First-principles data

Within r2SCAN, Ge2 O5 W1 [C2/m] is found to have a calculated band gap of 2.93 eV.
Within revPBE, intermetallic TiCoPtAl [Pmmm] is found to have a calculated band gap of 0.00 eV.
Within r2SCAN, an isolated sheet of PtZrTiS6 (platinum zirconium titanium sulfide) (biaxial in-plane strain ε = +3%) is found to have a calculated band gap of 1.34 eV.
Within HSE06, an isolated sheet of GeSb2Te4 (GST124) (remark: doubtful: the step to a band edge, which was taken from another method's bands, may not hold here) is found to have a calculated band gap of 0.57 eV.
Within revPBE+SOC, CsCl-type RuZr is found to have a calculated band gap of 0.00 eV.
Within PBEsol, Y2O3 (yttrium oxide) [R-3c] ((0001) biaxial strain, ε∥ = +1.5%, ε⊥ = 0) is found to have a calculated band gap of 4.20 eV. As measured, unstrained Y2O3 (Ia-3) has a band gap of 5.6 eV (approximate value).
C1 Li6 S1 [P-6m2] ((0001) biaxial strain, ε = +3%) was studied in PBE, where its calculated band gap equals 0.00 eV.
InAl2As3 (indium aluminum arsenide) [Cm] was studied in HSE06@PBE, where its calculated band gap equals 1.83 eV.
GaInO3 (gallium indium oxide) [R3c] (lattice fixed to that of ScInO3) was studied in PBEsol, where its calculated band gap equals 0.99 eV. Measurements on unstrained GaInO3 (β-Ga2O3 type, C2/m) find a band gap of 3.3 eV (approximate).
Within HSE06, a sheet of HfSeTe is found to have a calculated band gap of 0.40 eV.
Sb2Te3 (antimony telluride) [R-3m] was studied in HSE06+D3(BJ) (remark: doubtful: the step to a band edge, which was taken from another method's bands, may not hold here), where its calculated band gap equals 0.00 eV. As measured, it has a band gap of 0.3 eV (300 K).
Ge (germanium) [Ia-3] (8 GPa) was studied in PBE, where its calculated band gap equals 0.00 eV.
Within PBEsol, ordered GaSb0.5As0.5 [P3m1] is found to have a calculated band gap of 0.00 eV. Experiment gives GaSb0.5As0.5 (alloy, F-43m) a band gap of 0.81 eV.
Within LDA, Sr2PbZrO6 [Fm-3m] is found to have a calculated band gap of 2.76 eV.
Within HSE06@PBE, Au2AsPO8 [C2] (+1.5% biaxial strain in the (001) plane) is found to have a calculated band gap of 3.46 eV.
Within HSE06@PBE, In1 O4 Rb1 Si1 [P63] is found to have a calculated band gap of 4.48 eV.
LuAlO3 (LuAP) [R3c] was studied in PBE, where its calculated band gap equals 5.48 eV.
Within mBJ, Ba3ZrTi2O9 (barium zirconium titanium oxide) [P4mm] is found to have a calculated band gap of 2.70 eV.
Within GW (G0W0@PBEsol), CuAu-ordered Ga0.5Al0.5N is found to have a calculated band gap of 4.51 eV.
Within PW91, Al2 B2 Se7 Sr1 [R32] is found to have a calculated band gap of 1.86 eV.
Within PBE+U, AlB2-type holmium diboride is found to have a calculated band gap of 0.00 eV.
HfPtS4 (hafnium platinum sulfide) [P2/m] (lattice fixed to that of HfPtSe4) was studied in LDA, where its calculated band gap equals 0.64 eV.
Within PBE, intermetallic LuYOsCu [F-43m] (lattice fixed to that of LuYOsAg) is found to have a calculated band gap of 0.00 eV.
La2TiBiO6 (lanthanum titanium bismuth oxide) [R3] (2 GPa) was studied in HSE06, where its calculated band gap equals 1.23 eV.
Ge1 Si4 Sn1 [Imm2] was studied in GLLB-SC, where its calculated band gap equals 0.61 eV.
In2AlSb3 (indium aluminum antimonide) [I-4m2] was studied in PBE+SOC, where its calculated band gap equals 0.00 eV.
Within LAK, Ti2N (dititanium nitride) [R-3m] is found to have a calculated band gap of 0.00 eV.
Ge1 S6 Zn4 [Cc] was studied in HSE06@PBE, where its calculated band gap equals 2.34 eV.
periclase (magnesium oxide) was studied in WC, where its calculated band gap equals 4.45 eV. Measurements on it find a band gap of 7.6 eV.
Within HSE03, ZrSiO4 [Cmmm] (on the lattice of TiSiO4) is found to have a calculated band gap of 2.59 eV. Experiment gives unstrained ZrSiO4 (body-centred tetragonal, I41/amd) a band gap of 6.5 eV (approximate).
Al1 C4 Si1 Ti6 [P-6m2] ((0001) biaxial strain, ε∥ = -2.25%, ε⊥ = 0) was studied in PBEsol, where its calculated band gap equals 0.00 eV.
Br2 Cs2 I4 Sn1 [Imm2] (uniaxial strain ε = -1.6% along [001]) was studied in PW91, where its calculated band gap equals 0.49 eV. In experiments on Br2 Cs2 I4 Sn1 (alloy, Fm-3m), the band gap is 1.4 eV (film, from diffuse reflectance spectra).